## PdPt2 (P-3m1)
PET-OMat-S (machine-learned potential) results
volume: 15.5 Å³/atom

## YInOSe (R3m)
MACE-MPA-0 (machine-learned potential) results
volume: 23.5 Å³/atom

## Nb3Si4C5Ge2 (Cm)
DFT (PBEsol) results
volume: 12.3 Å³/atom

## alpha-Sn (Fd-3m)
DFT (PBE) results
volume: 36.8 Å³/atom
measured: volume 34.19 Å³/atom (diffraction)

## Sr2ZrRuO6 (I4/m), +1.2% equibiaxial strain in (001)
MACE-MPA-0 (machine-learned potential) results
volume: 13.7 Å³/atom

## NbSiC2 (P3m1), +2% equibiaxial strain in (0001)
DFT (PBE) results
volume: 12.7 Å³/atom

## ZrGa2-type TiAl2, -2.4% equibiaxial strain in (001)
DFT (PBEsol) results
volume: 15.1 Å³/atom
measured: unstrained TiAl2 (Cmmm): volume 16.09 Å³/atom (diffraction)

## HgMg3S3Se (P3m1)
SevenNet-0 (machine-learned potential) results
volume: 24.9 Å³/atom

## ordered Ca3Sn0.5Ge0.5O (P4/mmm), +1.2% equibiaxial strain in (001)
SevenNet-l3i5 (machine-learned potential) results
volume: 22.4 Å³/atom

## Y3Pd4 (R-3), pressure: 2 GPa
DFT (PBE) results
volume: 20.5 Å³/atom

## ScInAl2O6 (P-3m1), pressure: 9 GPa
PET-MAD-S 1.6 (machine-learned potential) results
volume: 10.2 Å³/atom

## NbPBr (P-6m2)
optB88-vdW results
volume: 21.3 Å³/atom

## ordered Ba0.25Sr0.75F2 (R-3m), -1% equibiaxial strain in (0001)
PET-MAD-S 1.6+D3(BJ) (machine-learned potential) results
volume: 16.7 Å³/atom

## tin dioxide (SnO2) (P6_222)
CHGNet 0.3.0 (machine-learned potential) results
remark: doubtful: it relaxed to a cell whose proportions differ from the given one's by over 8%
volume: 23.0 Å³/atom
measured: SnO2 (P42/mnm): volume 11.92 Å³/atom (diffraction)

## cubic titanium disulfide, -0.75% equibiaxial strain in (001)
MACE-MPA-0 (machine-learned potential) results
volume: 19.9 Å³/atom
measured: unstrained TiS2 (C2/m): volume 39.12 Å³/atom (diffraction)

## Pt4Pb7Sb (R3)
DFT (PBE) results
volume: 26.2 Å³/atom

## TaNbCN (R3m)
DFT (PBEsol) results
volume: 10.8 Å³/atom

## aluminum nitride (AlN) (Fm-3m), ε_[111] = -1%, uniaxial
PBE+D3 results
volume: 8.2 Å³/atom
measured: unstrained AlN (P63mc): volume 10.43 Å³/atom (diffraction)

## stumpflite (PtSb)
DFT (PBE) results
volume: 21.4 Å³/atom
measured: volume 20.10 Å³/atom (diffraction)

## KLaZrTiO6 (P2/m)
PBE+U results
volume: 13.3 Å³/atom

## LaNbO4 (I41/a)
PET-OMAD-S (machine-learned potential) results
volume: 14.2 Å³/atom
measured: LaNbO4 (C2/c): volume 13.85 Å³/atom (diffraction)

## WMo2ReS8 (Pmm2), +1% uniaxial strain along [100]
GFN1-xTB (tight binding) results
remark: doubtful: it relaxed to a cell whose proportions differ from the given one's by over 8%
volume: 17.5 Å³/atom

## Nb4AlN5 (C2/m)
PET-OMat-S (machine-learned potential) results
volume: 10.5 Å³/atom

## TiTaMo4 (Amm2), ε_[001] = +0.8%, uniaxial
DFT (PBE) results
volume: 16.2 Å³/atom

## magnesium metagermanate (MgGeO3) (R32)
MACE-MPA-0 (machine-learned potential) results
volume: 10.0 Å³/atom
measured: MgGeO3 (C2/c): volume 10.88 Å³/atom (293 K, diffraction)

## Au2S3 (Fdd2)
SevenNet-0 (machine-learned potential) results
volume: 22.4 Å³/atom

## TaVO5 (P2_1/m), pressure: 3 GPa
DFT (PBEsol) results
volume: 12.6 Å³/atom
measured: TaVO5 (Pnma) at ambient pressure: volume 16.19 Å³/atom (diffraction)

## HgIn (P-6m2)
DFT (r2SCAN) results
volume: 25.9 Å³/atom
measured: HgIn (R-3m): volume 24.25 Å³/atom (diffraction)

## ordered PbS0.5Se0.25Te0.25 (R3m), -3% equibiaxial strain in (0001)
MACE-MPA-0 (machine-learned potential) results
volume: 29.1 Å³/atom

## HfGeO4 (Pmn21), -1.6% biaxial strain in the (001) plane
DFT (PBEsol) results
volume: 17.6 Å³/atom
measured: unstrained HfGeO4 (I41/a): volume 10.34 Å³/atom (diffraction)

## ordered Zn3Sn0.5Ge0.5 (Pmm2)
DFT (PBEsol) results
volume: 16.9 Å³/atom

## ordered In0.75Ga0.25P0.25Sb0.75 (Pmm2), ε_[001] = +3.6%, uniaxial
r²SCAN+rVV10 results
volume: 31.1 Å³/atom